- monoclinic ordered Mg0.125Zn0.875O (Pm), [001] axis strained uniaxially by -1%: WC m_h* (harmonic average over directions) 0.560 m_0
- rhombohedral ZnGeN2 (R3m): PBE+D3 cell volume per atom 12 A^3/atom [measured: ZnGeN2 (Pna21): volume 11.40 Å³/atom (diffraction)]
- cubic MnS (Fm-3m): BLYP (remark: not the ground state) enthalpy of formation -0.6 eV atom⁻¹ [measured: MnS (amorphous): formation enthalpy -51.1 kcal/mol, or -1.11 eV/atom (298 K, precipitated, pink)]
- monoclinic La2V2O9 (C2/m), P = 7.5 GPa: PBE cell volume per atom 13 A^3/atom